Calculations on ordered ZnS₀.₂₅Se₀.₇₅ [Cm] with GGA-PBEsol yield an average volume per atom of 21.6 Å^3/atom.

Calculations on Mg₂CdTe₃ [Cc] with PBEsol+D3 (remark: doubtful: it includes the strain energy of another functional's geometry) yield a heat of formation of -0.63 eV atom⁻¹.

Experiment gives unstrained As2Se3 (P21/c) a volume of 25.93 Å³/atom (diffraction). Calculations on As₂Se₃ [P3̄m1] (+0.8% biaxial strain in the (0001) plane) with optB86b-vdW yield an average volume per atom of 23.8 Å^3/atom.

With GGA-PBEsol, we obtain for ZrCuIn [P6₃/mmc] (on the lattice of ZrAuIn) a DOS near E_F (about ±0.2 eV) of 0.350 states/eV per atom, a direction-averaged ω_p of 2.958 eV, an in-plane Drude plasma frequency of 3.087 eV, a bare c-axis plasma frequency ω_p,c of 2.679 eV, a (ρλ)_avg over directions of 27.35 10⁻¹⁶ Ω m² and a resistivity–mean free path product in the basal plane of 25.01 10⁻¹⁶ Ω m².